Computed values

Within r²SCAN, TiVSi (space group I4/mmm) is found to have a resistivity from phonons at 300 K (in the basal plane) of 31.49 μΩ cm, a resistivity from phonons at 300 K (along c) of 64.81 μΩ cm, an electron-phonon coupling constant λ of 0.481 and an electrons' mean free path at 300 K of 3.321 nm.
Mo$_3$Ge$_4$Si$_2$ (space group C222) (on the lattice of Ta3Ge4Si2) was studied in AM05, where its computed band gap equals 0.0 eV.
Within LDA, Ni$_2$RuW (space group I$\bar{4}$m2) is found to have a density of states within about 0.2 eV of the Fermi level of 0.888 states/eV per atom and a mean Fermi velocity of 2.813 10⁵ m/s.
Within r²SCAN, wurtzite-stannite CdCu$_2$SiS$_4$ (at 10 GPa) is found to have a lattice constant a of 7.380 Å, a lattice constant b of 6.180 Å, a lattice constant c of 6.075 Å, a density of 4.745 g/cm³, a mean distance to the nearest neighbour of 2.169 Å and a shortest distance from Cd to its first shell of neighbours of 2.457 Å. When CdCu2SiS4 (Pmn21) is measured, a = 7.6, b = 6.48, c = 6.25 Å (diffraction, on the paper's own axes). When CdCu2SiS4 (orthorhombic, Pmn21) at ambient pressure is measured, the density is 4.27 g/cm³ (X-ray density).
Bi$_2$Co$_2$VTi (space group P$\bar{4}$m2) was studied in GGA-PBEsol, where its net moment equals 0.2 μB per atom.
Within LDA, VAlGe (space group P4/nmm) is found to have a volume of 15 Å³ per atom.
Within PET-MAD-S 1.6+D3(BJ) (machine-learned potential), SnAl$_2$ZnN$_4$ (space group Pm) is found to have a shear modulus (Hill average) of 93.98 GPa, a Young's modulus (Hill average) of 240.1 GPa, a Poisson's ratio (Hill average) of 0.278, a longitudinal speed of sound in a polycrystal of 7.677 km/s, a transverse speed of sound in a polycrystal of 4.260 km/s and an elastic Debye temperature of 620.7 K.
Within LDA, Sn$_2$Mg (space group P$\bar{6}$2m) is found to have an energy of formation of -0.1 eV per atom.